compound, symmetry, case, observed, method, result
monoclinic Pt3Se2Te4, Cm, -, -, PBE+D3(BJ), ΔE_f -0.37 eV/atom
rhombohedral In2CTe, R3m, uniaxial strain ∥ [0001]: +0.75%, -, PBE, calculated bandgap energy 0.00 eV
tetragonal SnTiBa2O6, P4/mmm, -, -, SCAN, calculated bandgap energy 2.21 eV
laffittite (HgAgAsS3), -, (001) in-plane biaxial strain of +0.5%, -, PET-OMat-S (machine-learned potential), energy relative to the unstrained structure 0.237 meV atom⁻¹; mean in-plane normal stress in the tension-positive convention 0.315 GPa
rhombohedral CaB3C3, R3m, -, -, PBEsol, c33 240.6 GPa; c44 55.61 GPa
PtPdNi2Si4, Pm, -1.2% biaxial strain in the (001) plane, -, r2SCAN, density of electronic states g(E) within roughly 0.2 eV on either side of the Fermi level 0.260 states/eV per atom; energy relative to the unstrained structure 3.603 meV atom⁻¹; mean in-plane normal stress in the tension-positive convention -3.553 GPa
NiPtCd2Al8, P2/m, -, -, PBEsol, density of electronic states g(E) within roughly 0.4 eV on either side of the Fermi level 0.309 states/eV per atom
β-zirconium, -, -, volume 23.72 Å³/atom (diffraction), PBE, average volume per atom 22.9 A^3/atom